Simulation summary

Formula	Symmetry	Case	Theory	Remark	Result	experiment
ordered Sn0.25Ge0.25Si0.5O2	C2	-	DFT (r2SCAN)	-	calculated energy gap 4.15 eV	-
Sb4Se2STe3	C2/m	-	DFT (PBE)	-	average volume per atom 31.4 Å3/atom	-
ordered Al0.125In0.375Ga0.5As	P3m1	-	PET-MAD-S 1.6 (machine-learned potential)	-	c44 27.99 GPa; largest normal-mode wavenumber at the simulation cell's Brillouin-zone center 346.1 1/cm; mixing enthalpy with respect to P3m1 InGaAs2 and P3m1 AlGaAs2 0.833 meV per atom	-
lead magnesium selenide PbMgSe2	R-3m	(11-20) face, d_slab = 8.1 Å	DFT (PBEsol)	-	E_surf 0.46 J/m²	-
beta-tin	-	point defect Al_Sn, 12.5% Al doping	DFT (PBEsol)	-	density of states within about 0.4 eV of the Fermi energy 0.469 states/eV per atom	-
Na2LiN3O6(010) surface	Imm2	d_slab = 15.4 Å	PBE+D4	-	E_vac − E_CBM 2.84 eV	-
InAlBAs3(11-20) surface	P3m1	d_slab = 7.9 Å	DFT (PBE)	-	avg. NN distance rNN 2.305 angstrom; extent of the slab's atomic coordinates along the surface normal 7.187 angstrom; shortest nearest-neighbor distance 2.050 angstrom	-
alpha-CsCl	Pm-3m	-	PET-OMAD-S (machine-learned potential)	-	formation enthalpy -2.00 eV atom⁻¹	formation enthalpy = -443.1 kJ/mol (298.15 K, evaluated thermochemical data)
lithium indium oxide (LiInO2)	R-3m	-	DFT (PBEsol)	-	average high-frequency dielectric constant 4.153; long-wavelength refractive index n∞ averaged over polarisation directions 2.038; extraordinary minus ordinary refractive index -0.180	-
Nb3MoS4Se4	Pm	-	PBE+D3(BJ)	doubtful	density of states within about 0.4 eV of the Fermi energy 0.576 states/eV per atom	-
WSTe	P6_3mc	2D sheet, 2L	PBE+D3(BJ)	doubtful	E_vac − E_CBM 3.02 eV	-
CdZnSe2	P3m1	(11-20) surface, 4.1 Å film	DFT (PBE)	-	E_vac − E_CBM 3.54 eV	-